Simulation summary

rev-vdW-DF2 predicts that a 2D sheet of MnTiS2Br2 (space group Pmm2) (1 layer) has a magnetic moment of 0.81 μB/atom.
PBEsol predicts that a 2D sheet of NiSnBr6 (space group R3) (2 layers) has a magnetic moment of 0.25 μB/atom.
r2SCAN predicts that MnPdGe (space group P-62m) has a magnetic moment of 1.17 μB/atom. In experiments on it, the saturation moment per atom is 1.167 μB (powder, 6 K, saturation magnetization).
r²SCAN+rVV10 predicts that the (111) face of L12 MnPt3 (space group Pm-3m) (4.5 Å film) has a magnetic moment of 1.27 μB/atom.